formula	symmetry	case	functional	remark	result	experimental value
AgFeTi₂F₁₁	C2/m	-	PBE+U	-	unit cell dimension a 9.179 angstrom; b 6.742 angstrom; c lattice constant 7.509 angstrom; conventional unit-cell parameter β 115.9 deg	-
BaNi₂GaSi	I4mm	-	LAK	-	density of states within about 0.2 eV of the Fermi energy 0.479 states/eV per atom	-
Al₈Se₅S₃	Pm	+0.8% biaxial strain in the (001) plane	PBE+D3	-	directionally averaged hole effective mass (harmonic mean) 0.467 mₑ	-
FePd	Pm-3m	-	PBEsol	not the ground state	net magnetization 1.70 μB per atom	Fe0.5Pd0.5 (alloy, Fm-3m): saturation moment per atom = 1.604 μB